Ho6WO12 [R-3]; r²SCAN, at 300 K with vibrations; volume at 300 K with vibrations by r2SCAN: 13.35 Å³ per atom; vs measured: volume 13.48 Å³/atom (diffraction)
Ba-Sr-Mg-Rh compound BaSrMg₂Rh [Pmmn]; r²SCAN; width of the hyperbolic range of photon energy: 0.00 eV; chroma C*: 5; lightness L*: 78; redness a*: 2; yellowness b*: 4; least plasma energy over polarisations: 2.47 eV
strontium thallium bromide (Sr₇Tl₆Br₂) [Fm3̄m]; r²SCAN+rVV10; magnetic moment: 0.24 μB per atom
lead indium bromide (PbInBr₃) [Cmcm]; r²SCAN; electron effective mass: 0.46 electron masses
CdHgSiTe₄ [Pc]; at 0 K, r²SCAN+rVV10; largest clamped Pockels coefficient r: 9.07 pm/V; clamped n³r in the best direction: 268.3 pm/V; largest clamped n³r over the permittivity along the field: 20.10 pm/V
Li-Mg-Ni-In compound LiMgNiIn [F4̄3m]; r²SCAN; volume: 15.6 Å³ per atom
Tl₃PO₄ [P6₃]; r²SCAN+rVV10; volume: 18.6 Å³ per atom
hafnium hydride (Hf₅H₃) [R3̄m]; r²SCAN; ratio of the middle to the lowest plasma frequency: 5.9
cesium gold fluoride (CsAuF₆) [R3̄]; r²SCAN+rVV10; change of the mean refractive index with pressure: 32.07 10⁻³ per GPa; largest acousto-optic figure of merit for longitudinal sound: 41.75 10⁻¹⁵ s³/kg; largest Brillouin figure n⁷p²/ρv: 251 10⁻⁹ m² s/kg
cesium mercury chloride (Cs₃Hg₂Cl₇) [I4/mmm]; HSE06; calculated least direct gap: 2.88 eV
Au₃K₂BH₄ [P3]; r²SCAN+rVV10, from the optical spectrum; plasma energy of the free electrons: 5.09 eV
sodium thallium barium telluride (NaTlBa₂Te₄) [I4̄2m]; r²SCAN, of the electrons alone; birefringence: 0.026; refractive index: 2.895
scandium nickel phosphide (ScNiP) [F4̄3m]; r²SCAN; density: 4.96 g/cm³; energy above competing phases: 137 meV/atom; cohesive energy: 5.17 eV/atom
orthorhombic BeSiN₂ [Pna2₁]; r²SCAN; formation energy: -1.40 eV per atom
cubic antiperovskite K₃OI; HSE06; calculated band gap: 2.37 eV
barium bismuth bromide (BaBiBr) [P4/nmm]; r²SCAN; magnetic moment: 0.00 μB per atom
cesium sodium hafnium fluoride (CsNaHfF₆) [P6₃mc]; r²SCAN+rVV10; formation energy: -3.66 eV per atom
potassium titanium chloride (K₂TiCl₆) [I4/m]; DD-r²SCANH; calculated band gap: 4.89 eV
RaAgAu [P-6m2]; isotropic Eliashberg theory in PBEsol; superconducting temperature by isotropic Eliashberg theory: 0.0 K
KCdCO₃F [P6̄]; r²SCAN; formation energy: -1.94 eV per atom
SnCs₄SbF₃ [P3m1]; rev-vdW-DF2; magnetic moment: 0.00 μB per atom
Ga₃I₂Br [Cm]; G0W0 with spin-orbit coupling; calculated band gap: 1.46 eV
Pd3Ga [Pm-3m], wavelength: 633, thickness: 10; r²SCAN, from the optical spectrum; plasma energy of the free electrons: 5.35 eV
thorium iridium beryllium boride (ThIr₂BeB) [I4mm]; r²SCAN; magnetic moment: 0.00 μB per atom